formula & space group & case & experiment & method & result \\
\hline
Pd$_{2}$Al & Pnma & - & - & a learned potential, Reuss's bound at 300 K, on a structure that the potential relaxed and DFT didn't & Reuss bulk modulus at room temperature from a machine-learning interatomic potential 169.5 GPa \\
BaHgSe$_{2}$ & Cmc2$_{1}$ & - & BaHgSe2 (Pmc21): band gap 1.56 eV (optical diffuse reflectance spectroscopy) & HSE06 hybrid DFT & calculated minimum vertical gap between the valence and conduction bands 1.61 eV \\
corundum-type gallium oxide & - & temperature: 300 & - & r2SCAN meta-GGA & four-phonon contribution to the total scattering rate of heat-carrying phonons at room temperature (BTE, r2SCAN) 5 %; phonon mean free path at which the normalized cumulative κ$_{L}$ reaches 0.5 (BTE with r2SCAN, T = 300 K) 59.5 nm \\
ThVB$_{4}$ & Cmmm & - & - & PBEsol, quasi-harmonic to first order & direction-averaged linear CTE at room temperature from PBEsol 5.0 10⁻⁶/K; average linear thermal expansion coefficient from 300 to 1000 K calculated with PBEsol 6.6 10⁻⁶/K; average Grüneisen parameter at room temperature (PBEsol) 1.27; thermal pressure coefficient αK_T at room temperature (PBEsol) 3.30 MPa/K \\
Ni$_{2}$Cu$_{2}$Al & I4/mmm & - & - & r2SCAN meta-GGA & density ρ 7.97 g cm⁻³; cohesion energy 4.40 eV/atom; density of states at the Fermi level 0.447 per eV per atom \\
K2ThSb2 & P-3m1 & - & - & r2SCAN+rVV10 & V/N 37.1 Å^3/atom \\
monoclinic GaAlO$_{3}$ & C2/m & - & - & r2SCAN with independent particles and HSE06's gap & ν$_{d}$ 58.1 \\
NaDyPb$_{2}$ & P4/mmm & - & - & DFT (PBEsol) & average linear CTE at room temperature from full quasi-harmonic PBEsol calculations 29.5 10⁻⁶/K; degree of compensation of positive thermal expansion by NTE modes at room temperature, calculated with PBEsol 0.0 %; (∂T/∂P)_S at room temperature from PBEsol 14.6 K/GPa \\